{"compound": "PtAlCu2", "space_group": "I-4m2", "method": "MACE-MPA-0 (machine-learned potential)", "remark": "without LO-TO splitting", "highest-frequency Γ mode without LO–TO splitting [1/cm]": 261}
{"compound": "potassium tin arsenide KSnAs", "space_group": "P63mc", "method": "PBEsol+D3(BJ)", "volume per atom [Å³/atom]": 29.2, "experimental value": "volume 31.13 Å³/atom (diffraction)"}
{"compound": "Br3 I1 K4", "space_group": "Pm-3m", "method": "GGA-PBE", "formation energy referenced to the Fm-3m phases of KI and KBr [meV/atom]": 13.21}
{"compound": "c-BP", "system": "+0.8% [001] uniaxial strain", "method": "GGA-PBEsol", "effective mass of electrons [m_e]": 0.31, "experimental value": "unstrained BP (zincblende, F-43m): electron mass 0.67 m_e (300 K)"}